Na2H11PO8 (Pmn21) by r2SCAN+D3(BJ) -> atomic volume 9.2 Å^3/atom; vs measured: volume = 9.72 Å³/atom (diffraction)
rhombohedral C3H12InN (R3m, No. 160), at 3 GPa by LDA -> direction-averaged hole mass mh (harmonic mean) 1.242 mₑ
TaCoGa2 (Cmcm) by GGA-PBEsol -> lowest zone-centre optic mode frequency (negative when imaginary) 90.53 1/cm
HgIn4As4S (R3m) by PET-OMAD-S (machine-learned potential) (remark: without LO-TO splitting) -> top zone-centre optical mode 299 1/cm
orthorhombic Ti3NbSi2 (Cmcm, No. 63) by PET-OMat-S (machine-learned potential) -> B0 152 GPa
rhombohedral Mg2In3MnS8 (R-3m, No. 166), at 0.5 GPa by HSE06 -> theoretical bandgap energy 0.00 eV
B2 WMo (Pm-3m, No. 221), +2% biaxial strain in the (001) plane by EAM (force field) -> atomic volume 16.3 Å^3/atom
orthorhombic PdSiP2 (Ima2, No. 46) by r²SCAN -> formation energy per atom -0.24 eV/atom
monoclinic In3GaSe3S (Cm, No. 8), -2% biaxial strain in the (100) plane by HSE06+D3 -> longest Se–X distance (X = first-shell neighbor) 2.626 Å, out-of-plane strain normal to (100) 1.269 %
tetragonal Tl2CdSiS4 (I-42m, No. 121), on the lattice of Tl2CdGeS4 by GLLB-SC -> direction-averaged hole mass mh (harmonic mean) 0.942 mₑ
orthorhombic Co4Ni (Immm, No. 71), +2% biaxial strain in the (100) plane, other dimensions held by GGA-PBEsol (remark: doubtful) -> energy relative to the unstrained structure 13.47 meV atom⁻¹
orthorhombic Ga2BPAs2 (Imm2, No. 44), +2% biaxial strain in the (001) plane by HSE06 -> theoretical bandgap energy 1.00 eV
Ti3Mn8Al (P3m1) by MACE-MPA-0 (machine-learned potential) -> Voigt–Reuss–Hill shear modulus 65.64 GPa, VRH-averaged elastic modulus E 175.1 GPa, C11 274.6 GPa, C12 138.0 GPa, C13 119.6 GPa, C33 277.4 GPa
rhombohedral K5LiSbAs (R3m, No. 160) by DD-r2SCANH -> theoretical minimum direct energy gap 1.572 eV
tetragonal LaSnO2Br (I4mm, No. 107) by r²SCAN -> theoretical minimum direct energy gap 3.102 eV
orthorhombic Zr2Ru3CoSi2Ge (Amm2, No. 38) by PET-OMat-S (machine-learned potential) -> B0 188 GPa
triclinic Ge20H46N2O2Zn2 (P-1, No. 2) by r2SCAN+D3(BJ) -> atomic volume 14.1 Å^3/atom
Ir2Pt2Cu3 (C2/m) by HSE06 -> theoretical bandgap energy 0.00 eV
trigonal Sn3VSe3Te5 (P3m1, No. 156), on the lattice of Mo3VSe3Te5 by BEEF-vdW -> magnetization M 0.06 μ_B/atom
gamma-TiAl (P4/mmm) by EAM (force field) -> Voigt–Reuss–Hill shear modulus 22.52 GPa, VRH-averaged elastic modulus E 61.02 GPa, C11 137.4 GPa, C12 42.43 GPa, C13 55.76 GPa, C33 72.69 GPa; vs measured: TiAl (γ, P4/mmm): shear modulus = 75.7 GPa (298 K), Young's modulus = 170 GPa (298 K, approximate)
monoclinic S2As2O9 (P2_1/c, No. 14), at 0.5 GPa by LMBJ (remark: doubtful) -> electron effective mass m* 1.79 mₑ
alpha-Li3N, -1% biaxial strain in the (0001) plane by r²SCAN -> atomic volume 10.7 Å^3/atom; vs measured: unstrained Li3N (P6/mmm): volume = 11.36 Å³/atom (diffraction)
Sc4CAs2 (I4/mmm) by r²SCAN -> B0 97 GPa
monoclinic Pt3Si, -2% biaxial strain in the (100) plane by HSE06 -> atomic volume 14.5 Å^3/atom
FeNiLi2 (P4mm) by GGA-PBEsol -> formation energy per atom 0.14 eV/atom
Mg2Hg3Se5 (I-4m2) by PET-MAD-S 1.6 (machine-learned potential) -> C44 22.32 GPa, νH 0.355, vL (polycrystal) 3.297 km/s, polycrystalline transverse sound velocity 1.564 km/s, Debye temperature from elastic constants 171.8 K
rock-salt YAs (Fm-3m) by LDA -> atomic volume 23.1 Å^3/atom; vs measured: volume = 24.21 Å³/atom (diffraction)
rhombohedral Ru3Co2Ni5 (R-3m, No. 166) by GGA-PBEsol -> magnetization M 0.17 μ_B/atom
orthorhombic TaMoCo3Ni3 (Amm2, No. 38) by PET-OMat-S (machine-learned potential) -> atomic volume 11.9 Å^3/atom
tetragonal CsKH2Cl4 (I422, No. 97) by PET-MAD-S 1.6 (machine-learned potential) -> formation energy per atom -1.43 eV/atom
WMo2TiSe8 (P3m1), +1.2% uniaxial strain along [11-20] by r²SCAN -> density of electronic states g(E) within roughly 0.4 eV on either side of the Fermi level 0.147 states/eV per atom
cubic MnFe11Ir4 (Pm-3m, No. 221), +1.6% biaxial strain in the (001) plane by WC -> density of electronic states g(E) within roughly 0.4 eV on either side of the Fermi level 0.962 states/eV per atom, DOS spin polarization near EF 6.86 %, largest local spin magnetic moment μ_spin 2.892 μB